DFT results

rhombohedral Al2PCl (space group #166) / PET-OMat-S (machine-learned potential) / ΔE_f: -0.4 eV atom⁻¹
HfWSe5 (space group I4mm) / GGA-PBE / length of lattice vector a: 6.847 Å / c-axis length: 12.17 Å / calculated density: 4.407 g/cc / ⟨d_NN⟩: 2.420 Å
CuScCr2Se6 (space group R3), on the lattice of CuAlCr2Se6 / GGA-PBE / magnetic moment: 0.5 Bohr magnetons per atom
cubic tellurium (Te) (space group #221), +1.5% biaxial strain in the (110) plane / MACE-MPA-0 (machine-learned potential) / strain energy: 2.050 meV per atom / average in-plane normal stress (+ tensile, − compressive): 0.676 GPa
rhombohedral Al5NP4 (space group #160) / GFN1-xTB (tight binding) / c44: 30.75 GPa / ν_H: 0.291 / empirically estimated Vickers hardness: 5.286 GPa / polycrystalline longitudinal sound velocity: 7.204 km s⁻¹ / polycrystalline shear wave velocity: 3.913 km s⁻¹ / Debye characteristic temperature from elastic data: 480.3 K
trigonal copper aluminum ditelluride (CuAlTe2) (space group #156), -1% biaxial strain in the (0001) plane / LDA / strain energy: 2.064 meV per atom / average in-plane normal stress (+ tensile, − compressive): -1.236 GPa
orthorhombic YRbOSe (space group #25) / MACE-MPA-0 (machine-learned potential) (remark: doubtful: it relaxed to a cell whose proportions differ from the given one's by over 8%; without LO-TO splitting) / highest optical phonon frequency at Γ: 391 cm^-1
trigonal Co8Ta3Mo (space group #156) / GGA-PBE / electronic density of states near the Fermi level (within about 0.4 eV): 1.419 states/eV per atom
Li2SnTeO6 (space group R3) / MACE-MPA-0+D3(BJ) (machine-learned potential) (remark: without LO-TO splitting) / highest optical phonon frequency at Γ: 730 cm^-1
orthorhombic zirconium disulfide (ZrS2) (space group #29), +1.5% uniaxial strain along [100], other dimensions held / GGA-PBEsol (remark: doubtful) / one-third of the trace of the high-frequency dielectric tensor: 13.35 / long-wavelength index of refraction (isotropic average): 3.654 [measured: unstrained ZrS2 (CdI2 type, P-3m1): electronic permittivity = 9.23 (in the basal plane, 298 K, infrared reflectance); unstrained ZrS2 (P-3m1): refractive index = 3.14 (in the basal plane)]
trigonal NbSi5C6 (space group #156) / SevenNet-0 (machine-learned potential) (remark: without LO-TO splitting) / highest optical phonon frequency at Γ: 843 cm^-1
BiRuO3 (space group R3m) / MACE-MPA-0 (machine-learned potential) / cell volume per atom: 13 Å³/atom
Zr3Ti2N5 (space group C2/m), -3% biaxial strain in the (100) plane / SevenNet-0 (machine-learned potential) / strain energy: 36.06 meV per atom / average in-plane normal stress (+ tensile, − compressive): -17.89 GPa
CaF2-type Ga2Pt / optB86b-vdW / cell volume per atom: 18 Å³/atom [measured: volume = 17.21 Å³/atom (diffraction)]
cubic SnMgLa2O6 (space group #225), at 10 GPa / PBEsol+U / calculated E_gap: 3.1 eV
SiO2 (space group C2/c), -2.25% uniaxial strain along [100], other dimensions held / r²SCAN / ⟨d_NN⟩: 1.606 Å / smallest first-neighbour distance of oxygen: 1.601 Å / largest O–ligand distance in the first coordination shell: 1.617 Å
ZrHf2TiS8 (space group C222), +1% uniaxial strain along [001] / GGA-PBE / largest Hf–ligand distance in the first coordination shell: 2.529 Å / mean transverse strain ε_trans: -0.426 %
orthorhombic NiCuLi4O4 (space group #41) / r²SCAN / maximum local spin moment: 1.790 μ_B
rhombohedral nickel oxide (NiO) (space group #166), +3% biaxial strain in the (0001) plane, other dimensions held / GGA-PBE / ⟨d_NN⟩: 2.138 Å / smallest first-neighbour distance of oxygen: 2.138 Å / largest O–ligand distance in the first coordination shell: 2.138 Å
Ga2NP (space group P3m1) / r²SCAN / ΔE_f: -0.3 eV atom⁻¹
ZnSO4 (space group F-43m), at 1.5 GPa / GGA-PBEsol / length of lattice vector a: 7.740 Å / calculated density: 2.312 g/cc / ⟨d_NN⟩: 1.535 Å / smallest first-neighbour distance of oxygen: 1.464 Å / largest O–ligand distance in the first coordination shell: 1.464 Å / relative volume change: -1.826 % [measured: ZnSO4 (zinkosite, Pnma) at ambient pressure: density = 3.883 g/cm³ (298 K)]
orthorhombic Sr3P4 (space group #43) / GGA-PBEsol / cell volume per atom: 25 Å³/atom [measured: volume = 25.90 Å³/atom (diffraction)]
tetragonal Ru2Ta3 (space group #123) / SevenNet-l3i5 (machine-learned potential) / cell volume per atom: 16 Å³/atom
cubic Ta2LiRbO6 (space group #225), at 2.5 GPa / GGA-PBEsol / lowest optical-branch frequency at the BZ center (negative for an imaginary mode): -203.2 cm^-1